First-principles data

Calculations on Zr2SnGeO8 (Cmmm) with PET-OMAD-S (machine-learned potential) (remark: without LO-TO splitting) yield a highest optical phonon frequency at Γ of 755 cm^-1.

With rVV10, we obtain for ZrSe3 (P21/m) (uniaxial ε_[010] = +2%, ε_⊥ = 0) (remark: without LO-TO splitting) a highest optical phonon frequency at Γ of 273 cm^-1. Measurements on unstrained ZrSe3 (monoclinic quasi-1D ZrSe3, P21/m) find a highest zone-centre phonon of 300 cm⁻¹ (Raman scattering).

With DFT-PBEsol, we obtain for K2BaSrI6 (R3) (remark: without LO-TO splitting) a highest optical phonon frequency at Γ of 119 cm^-1.

Calculations on hexagonal WSi2 (P6222) (+1.6% uniaxial strain along [11-20], other dimensions held) with PET-MAD-S 1.6 (machine-learned potential) (remark: without LO-TO splitting) yield a highest optical phonon frequency at Γ of 427 cm^-1. In the lab, WSi2 (I4/mmm) shows a highest zone-centre phonon of 450 cm⁻¹ (film, Raman scattering).

Calculations on La2Ag (P4/mmm) with DFT-PBEsol (remark: without LO-TO splitting) yield a highest optical phonon frequency at Γ of 103 cm^-1.

With DFT-r2SCAN, we obtain for WTa2SiC4 (P3m1) (remark: without LO-TO splitting) a highest optical phonon frequency at Γ of 734 cm^-1.

With PET-OMAD-S (machine-learned potential), we obtain for HfZr2C2N (P-3m1) (remark: without LO-TO splitting) a highest optical phonon frequency at Γ of 637 cm^-1.

Calculations on Hg3CdRh2 (Cmmm) with DFT-PBEsol (remark: without LO-TO splitting) yield a highest optical phonon frequency at Γ of 168 cm^-1.

Calculations on Al4AsS3 (I4/mmm) (under uniaxial strain of +2.4% in the [001] direction) with HSEsol (remark: without LO-TO splitting) yield a highest optical phonon frequency at Γ of 310 cm^-1.

With EAM (force field), we obtain for TaW5 (Cmmm) (-3.6% uniaxial strain along [001]) (remark: without LO-TO splitting) a highest optical phonon frequency at Γ of 242 cm^-1.

Calculations on SnCdNa2Br6 (R3) with DFT-PBEsol (remark: without LO-TO splitting) yield a highest optical phonon frequency at Γ of 153 cm^-1.

Calculations on Mn3MgSe3Te (P3m1) with MACE-MPA-0 (machine-learned potential) (remark: not the ground state; without LO-TO splitting) yield a highest optical phonon frequency at Γ of 264 cm^-1.

Calculations on InAlGa2TeSe3 (Cm) (-0.8% biaxial strain in the (100) plane) with PET-MAD-S 1.6+D3(BJ) (machine-learned potential) (remark: without LO-TO splitting) yield a highest optical phonon frequency at Γ of 380 cm^-1.

With DFT-r2SCAN, we obtain for pyrite-type CdO2 (remark: without LO-TO splitting) a highest optical phonon frequency at Γ of 875 cm^-1.

With DFT-PBEsol, we obtain for B2 RuTi (Pm-3m) (under uniaxial strain of -3% in the [111] direction) (remark: without LO-TO splitting) a highest optical phonon frequency at Γ of 252 cm^-1.

With DFT-r2SCAN, we obtain for Zn4Ca3BaGe4 (C2/m) (remark: without LO-TO splitting) a highest optical phonon frequency at Γ of 235 cm^-1.

Calculations on wolframite-type GaTaO4 (P2/c) (-1% uniaxial strain along [100]) with DFT-PBEsol (remark: without LO-TO splitting) yield a highest optical phonon frequency at Γ of 825 cm^-1.

With DFT-r2SCAN, we obtain for anatase (TiO2) (+1.5% [001]/[100] shear strain) (remark: without LO-TO splitting) a highest optical phonon frequency at Γ of 631 cm^-1. Measurements on unstrained TiO2 (anatase, I41/amd) find a highest zone-centre phonon of 639 cm⁻¹ (powder, Raman).

Calculations on HfZrRuZn (I4/mmm) with DFT-r2SCAN (remark: without LO-TO splitting) yield a highest optical phonon frequency at Γ of 231 cm^-1.

With DFT-PBEsol, we obtain for Ca4OS3 (Pmn21) (+3.6% shear strain between [100] and [010]) (remark: without LO-TO splitting) a highest optical phonon frequency at Γ of 374 cm^-1.

With DFT-HSE06, we obtain for RhGdH6 (R-3m) (remark: without LO-TO splitting) a highest optical phonon frequency at Γ of 2066 cm^-1.

Calculations on Mg5Cd2O7 (R3m) with MACE-MPA-0 (machine-learned potential) (remark: without LO-TO splitting) yield a highest optical phonon frequency at Γ of 594 cm^-1.

Calculations on AlHg2KS4 (I222) (under an applied pressure of 1 GPa) with DFT-r2SCAN (remark: without LO-TO splitting) yield a highest optical phonon frequency at Γ of 443 cm^-1.

With DFT (LDA), we obtain for PbZnP2 (I-42d) (under biaxial strain of +3% in the (001) plane, other dimensions fixed) (remark: without LO-TO splitting) a highest optical phonon frequency at Γ of 319 cm^-1.